Simulation summary

crystal & space group & case & experiment & theory & remark & result \\
\hline
HfTiSn2C4 & P3m1 & (11-20)-plane biaxial strain: -3%, cell clamped out of plane & - & WC & - & calculated smallest direct gap 1.132 eV \\
GeBi4Te7 & P-3m1 & - & - & rVV10 & - & volume per atom 35 Å³/atom \\
Ga2AlN3 & I-4m2 & uniaxial [110] strain of +1.6% & - & DFT-r2SCAN & - & mean strain normal to the load axis -0.540 % \\
Ba2O2Te & C2/m & - & - & DFT-r2SCAN & - & calculated smallest direct gap 1.919 eV \\
Sc4RuIr3 & I4/mmm & - & - & DFT-PBEsol & - & DOS near EF (about ±0.2 eV) 0.300 states/eV per atom; G_VRH 84.57 GPa; Young's modulus E in the Hill approximation 219.1 GPa; single-crystal elastic constant C11 290.7 GPa; single-crystal elastic constant C12 123.9 GPa; single-crystal elastic constant C13 120.6 GPa \\
Ba2CuAl7 & P-4m2 & - & - & HSE03 & - & calculated electronic band gap 0.0 eV \\
YPd2Al & P6_3/mmc & P = 9 GPa & - & DFT-r2SCAN & - & calculated electronic band gap 0.0 eV \\
Y2CoRu3P4 & C222 & (001)-plane biaxial strain: +2%, cell clamped out of plane & - & DFT-PBEsol & - & DOS near EF (about ±0.2 eV) 0.560 states/eV per atom; E_strain 14.74 meV/atom; average in-plane normal stress (+ tensile, − compressive) 7.408 GPa \\
Mo2SnPbO8 & P2_1 & - & - & DFT-r2SCAN & doubtful & average electron effective mass 5.28 mₑ \\
Mg2V2O7 & C2/m & - & Mg2V2O7 (P-1): volume 12.13 Å³/atom (diffraction) & SCAN+rVV10 & - & volume per atom 12 Å³/atom \\
MgZrCuZn & F-43m & - & - & DFT-r2SCAN & - & formation enthalpy -0.2 eV/atom \\
In2GaAlP3Sb & Cm & -1% biaxial strain in the (001) plane & - & DFT-HSE06 & - & distance from Al to its farthest first-shell neighbor 2.596 angstrom; lattice strain perpendicular to the (001) planes 0.977 % \\
Ta2NiAl3 & P6_3/mmc & P = 10 GPa & - & DFT-HSE06 & - & calculated electronic band gap 0.0 eV \\
BeCd3Te4 & I-42m & - & - & LAK & - & formation enthalpy -0.5 eV/atom \\
BaLaNO & R3m & +0.5% (10-10) biaxial strain & - & ωB97X & - & calculated electronic band gap 6.7 eV \\
NbV3CN3 & P3m1 & - & - & DFT-HSE06 & - & formation enthalpy -1.0 eV/atom \\
La2AlInO6 & R-3 & - & - & CAM-B3LYP & - & calculated electronic band gap 9.2 eV \\
Ni2AuZn & C2/m & - & - & PBEsol+DMFT & - & largest persistent d-electron local moment in the paramagnet 0.231 μB; largest instantaneous d-shell moment m_inst 0.972 μB; ratio of the quasiparticle effective mass to the band mass 1.951 \\
Hf2TiN3 & I4/mmm & - & - & DFT-r2SCAN & - & formation enthalpy -1.9 eV/atom \\
HfMn2Cu2Zn & Imm2 & - & - & vdW-DF2 & - & formation enthalpy 0.0 eV/atom \\
CaMg3O4 & Cmmm & - & - & DFT-r2SCAN & - & compression modulus 151 GPa \\
galena (PbS) & - & - & smallest direct gap 0.41 eV (rocksalt, 300 K, direct) & DFT-HSE06 & - & calculated smallest direct gap 0.807 eV \\
MoNi2Al & P4/mmm & - & - & DFT-HSE06 & - & volume per atom 12 Å³/atom \\
Tl2FBr & R-3m & - & - & DFT-PBEsol & - & lowest optical-branch frequency at the BZ center (negative for an imaginary mode) 34.26 cm⁻¹; direction-averaged optical dielectric constant 5.620; mean long-wavelength refractive index 2.371 \\
Sm2CuAl & P4/mmm & - & - & DFT-r2SCAN & - & net spin moment 2.9 μB/atom \\
SrPdAg4 & P-6m2 & using the SrPdCu4 cell parameters & - & MS-PBEl & - & DOS near EF (about ±0.2 eV) 0.227 states/eV per atom \\
BaV2F6 & P-31m & - & - & TM & not the ground state & volume per atom 16 Å³/atom \\
Zr2Ti3Al & R-3m & - & - & DFT-PBEsol & - & νH 0.345; longitudinal wave velocity of the polycrystalline aggregate 5.508 km s⁻¹; aggregate shear-wave velocity VS 2.678 km s⁻¹; θD^el 339.1 K \\
MgFePt2 & P4/mmm & (001)-plane biaxial strain: +1%, cell clamped out of plane & - & DFT-HSE06 & - & net spin moment 1.0 μB/atom \\
Pb2ZrTiO6 & Pm & - & - & DFT (LDA) & - & average electron effective mass 0.60 mₑ \\
Sc6P3TeSe2 & C2/m & - & - & PET-MAD-S 1.6 (machine-learned potential) & without LO-TO splitting & maximum zone-center phonon frequency (no LO-TO splitting) 355 cm⁻¹ \\
δ-Pd2Al3 & - & P = 3 GPa & - & PET-OMAD-S (machine-learned potential) & without LO-TO splitting & maximum zone-center phonon frequency (no LO-TO splitting) 351 cm⁻¹ \\